Calculated properties

Compound & Space group & System & Method & Average volume per atom [A^3/atom] & experiment \\
\hline
disodium hexafluorozirconate & P-62m & - & r2SCAN+D3(BJ)-ATM & 11.1 & Na2ZrF6 (P21/c): volume = 13.34 Å³/atom (diffraction) \\
Sn2VS3Se3 & R3 & - & HSE06+D3(BJ) & 21.7 & - \\
ordered Si0.875Ge0.125 & I-42m & - & PBEsol & 20.4 & - \\
WSrBa2O6 & Fm-3m & - & HSE06 & 15.9 & - \\
GeSi2 & P-3m1 & +3% biaxial strain in the (0001) plane & SCAN+rVV10 & 21.6 & - \\
TaKAs2 & I-42d & +0.8% biaxial strain in the (001) plane & PBEsol & 33.3 & - \\
hafnium(IV) nitride & C2/m & -0.75% biaxial strain in the (001) plane & r²SCAN & 13.0 & unstrained Hf3N4 (I-43d): volume = 10.75 Å³/atom (diffraction) \\
ordered In0.75Al0.25As0.25Sb0.75 & P3m1 & - & mBEEF & 31.9 & - \\
SnCdCu2S2Te2 & C2 & - & PBEsol & 24.7 & - \\
MgBeZn4Se6 & P3m1 & - & r²SCAN & 22.4 & - \\
zinc metagermanate ilmenite & - & - & r2SCAN+rVV10 & 9.8 & - \\
Hg5SeTe4 & R3m & - & Stillinger-Weber (force field) & 32.5 & - \\
CdHg5S4Te2 & P3m1 & +2% uniaxial strain along [11-20] & HISS & 28.4 & - \\
Au2CaSi2 & I4/mmm & - & HSE06 & 18.9 & volume = 18.70 Å³/atom (diffraction) \\
MgSc2HfN4 & P2/m & - & HSE06 & 11.2 & - \\
HgMg3Te4 & P-43m & - & LAK & 35.4 & - \\
PdIr7Si4 & I-42m & - & r²SCAN & 14.8 & - \\
Mg3Zr2 & R-3m & - & r2SCAN+SOC & 23.3 & - \\
Ga2Co & P4/mmm & -1% biaxial strain in the (110) plane & MACE-MPA-0 (machine-learned potential) & 14.6 & - \\
Sn6STe5 & P-3m1 & at 1 GPa & SG4 & 28.7 & - \\
Hg2Pb3Se5 & R3m & - & r²SCAN & 35.2 & - \\
ordered Ga0.25Al0.75As0.5P0.25Sb0.25 & Pm & +1% biaxial strain in the (001) plane & PET-OMAD-S (machine-learned potential) & 24.0 & - \\
Sr2CaSnTe2Se2 & P2/m & - & r²SCAN & 32.3 & - \\
ruthenium(IV) oxide & P4_2/mnm & - & r²SCAN & 10.4 & volume = 10.46 Å³/atom (diffraction) \\
K2PbI4 & C2/m & - & PBEsol & 42.4 & - \\
ordered Cs0.25K0.25Rb0.5LiTe & I4mm & -0.75% biaxial strain in the (001) plane & PET-OMat-S (machine-learned potential) & 32.9 & - \\
Ca4AsSe2Cl & I4/mmm & - & vdW-DF & 27.6 & - \\
LiNaS & P4_2/mmc & - & optB86b-vdW & 19.7 & - \\
BaAu2Bi2 & P21/m & - & PBEsol & 28.0 & - \\
SrCO3 & R3m & - & MACE-MPA-0 (machine-learned potential) & 13.7 & SrCO3 (Pnma): volume = 12.95 Å³/atom (diffraction) \\
Ti2TaAl3 & Pmmm & - & HSE06 & 16.2 & - \\
NiFe2Ta & P4/mmm & at 2.5 GPa & PBEsol & 11.9 & - \\